Calculated properties

Li3LaBi2 (P-3m1), -1% biaxial strain in the (0001) plane; PBE+D3(BJ); lowest optical phonon at the zone centre (negative if imaginary) 67.91 cm⁻¹
MgSn2O3, 2D sheet, +4% uniaxial strain along a shortest lattice vector; DFT (LDA); transverse strain in the plane 0.045 %
Au3In5Sn3Sb (Amm2), -1.5% biaxial strain in the (001) plane; DFT (PBEsol); lattice constant a 4.570 Å; lattice constant b 9.619 Å; lattice constant c 13.83 Å; density 8.977 g/cm³; mean distance to the nearest neighbour 2.844 Å; shortest distance from Sb to its first shell of neighbours 3.061 Å
magnesium germanium diarsenide (P3m1); DFT (PBEsol); formation energy -0.1 eV/atom
PbGePAs (R3m), at 8 GPa; PBE+D3(BJ); volume 24 Å³/atom
TiSiC2 (P3m1), +1.5% uniaxial strain along [1-100]; DFT (r2SCAN); volume 12 Å³/atom
CoCu (Pm-3m), at 10 GPa; DFT (PBE) (remark: doubtful: it includes the strain energy of another functional's geometry); enthalpy relative to the Cmmm structure 76.69 meV/atom
Hf3VCN3 (Amm2), +3% shear strain between [010] and [001]; DFT (PBE); net magnetic moment 0.1 μB/atom
Ni2GeSi (Pmc21), +1% biaxial strain in the (010) plane, other dimensions held; DFT (PBE); mean distance to the nearest neighbour 2.330 Å; shortest distance from Si to its first shell of neighbours 2.302 Å; longest distance from Si to its first shell of neighbours 2.811 Å
chalcopyrite AISe (I-42d), -2% biaxial strain in the (001) plane; DFT (LDA); lowest optical phonon at the zone centre (negative if imaginary) 26.73 cm⁻¹
NaCuTa2O6 (R3), at 2 GPa; AM05; mean electron effective mass 0.59 m_e
tetragonal lead(II) titanate, +2% biaxial strain in the (001) plane, other dimensions held; DFT (PBE) (remark: doubtful); mean electron effective mass 0.84 m_e
SnGeO4 (P-421m); DFT (PBEsol); volume 11 Å³/atom
HfZrN2 (P4/mmm), +1% biaxial strain in the (001) plane; MS2; density of states within about 0.2 eV of the Fermi level 0.302 states/eV per atom; mean Fermi velocity 10.43 10⁵ m/s; energy relative to the unstrained cell 4.490 meV/atom; mean in-plane stress, positive in tension 6.549 GPa
GeSiO4 (Cmmm); BLYP; volume 9 Å³/atom
Nb3TaCo12 (P4/mmm); PET-OMat-S (machine-learned potential); bulk modulus 206 GPa
Pd2Ni2SiGe3 (Pm), -2% biaxial strain in the (001) plane; DFT (PBEsol); lattice constant a 5.367 Å; lattice constant b 3.389 Å; lattice constant c 6.125 Å; density 8.588 g/cm³; mean distance to the nearest neighbour 2.362 Å; shortest distance from Pd to its first shell of neighbours 2.364 Å
TaRu2 (Fd-3m); WC; density of states within about 0.2 eV of the Fermi level 1.226 states/eV per atom
CoRuCuAl (I-4m2); DFT (PBEsol); density 8.522 g/cm³; mean distance to the nearest neighbour 2.556 Å; lattice constant a 3.747 Å; lattice constant c 6.952 Å; mean distance from the Ru site to its 12 nearest neighbours 2.587 Å
Y2TaNbO8 (C2), +1.5% uniaxial strain along [010]; DFT (r2SCAN); longest distance from Ta to its first shell of neighbours 1.937 Å; mean transverse strain -0.312 %
AuSbSSe (Amm2); DFT (PBE); density of states within about 0.2 eV of the Fermi level 0.237 states/eV per atom; mean Fermi velocity 8.141 10⁵ m/s
rock salt cadmium monoxide; PBE+D3(BJ); volume 13 Å³/atom; vs observed: volume = 12.95 Å³/atom (diffraction)
rock-salt SnSb (Fm-3m), -1% uniaxial strain along [111]; DFT (PBE) (remark: doubtful: the k-mesh, or the interpolation on it, may be too coarse); density of states within about 0.2 eV of the Fermi level 0.478 states/eV per atom; mean Fermi velocity 12.93 10⁵ m/s
MnCoNi2 (R3m); MEAM (force field); elastic constant C11 277.8 GPa; elastic constant C12 151.8 GPa; elastic constant C13 92.68 GPa; elastic constant C33 350.0 GPa; elastic constant C44 14.59 GPa